How well do first-principles methods describe Pr2AuP3 (Pnma)?

Volume: calculated: DFT (r2SCAN) 22.41 Å³/atom | lab: 21.60 Å³/atom (diffraction)